According to MS-PBEl, F6 Fe1 V1 (R-3, #148) ((0001) in-plane biaxial strain of -2%) has a calculated band gap of 0.00 eV.
According to PBEsol, Li5 Se1 (P-62m, #189) has a lowest optical phonon at the zone centre (negative if imaginary) of 49.48 cm⁻¹.
According to r2SCAN+D3(BJ), β-oxalic acid (C2H2O4) (at a pressure of 3 GPa) (remark: without LO-TO splitting) has a highest zone-center phonon of 2782 cm⁻¹.
At the PBEsol level, zirconium orthogermanate (ZrGeO4) (Cmmm, #65) ((010) in-plane biaxial strain of -2.25%) shows a volume of 10.7 Å³ per atom. As measured, unstrained ZrGeO4 (I41/a) has a volume of 10.41 Å³/atom (diffraction).